Calculated properties

Task: estimate the r2SCAN meta-GGA result for MgHgZn2S4 (I-42m).
Answer: electrons' distance to the next band at their edge 1.87 eV, holes' least distance to the next band, among the states near their edge 0.00 eV, hole mass in the lightest direction 0.86 mₑ, hole mass in the heaviest direction 1.01 mₑ, distance from the holes' edge to the other spin's 0.00 eV and holes' distance to the next band at their edge 0.00 eV

Q: What does r2SCAN+rVV10 give for SrInBi (Pnma)?
A: The bulk modulus is 31 GPa.

Task: estimate the band alignment in G0W0 (on r2SCAN's bands) result for BiHgO3 (0001) (R3) (remark: about 0.9 eV less on a face of like energy).
Answer: ionisation energy by G0W0 6.60 eV and electron affinity by G0W0 at the most stable face 4.99 eV

Q: What does the study of adsorption in HSE06+D4 (starting from r2SCAN's structures) give for the (100) face of lautite (CuAsS)?
A: The adsorption energy of S by HSE06+D4 is 0.53 eV.

Q: What does r2SCAN+rVV10 give for NiZrTe2 (Cmce)?
A: The volume is 25 Å³ per atom.

Q: What does r2SCAN meta-GGA give for Lu2Au2Sn (P4/mbm)?
A: The density is 12.91 g/cm³, the energy above competing phases is 43 meV/atom, the cohesive energy is 4.61 eV/atom and the states at Fermi level is 0.29 per eV per atom.

As measured, ScMn6Sn6 (P6/mmm) has an ordered moment of 2.19 μB (for Mn, 2 K, neutron diffraction).
Task: estimate the r2SCAN meta-GGA result for ScMn6Sn6 (P6/mmm) (remark: the magnetic order is undecided).
Answer: largest atomic moment 3.57 μB, magnetisation 0.00 T, size of the spin polarisation at Fermi level 0.00 % and lead of parallel spins over the best other order -4 meV per magnetic atom

Task: estimate the r2SCAN meta-GGA result for RbSr2Nb3O10 (P4/mbm).
Answer: shear modulus 37 GPa and Young's modulus 98 GPa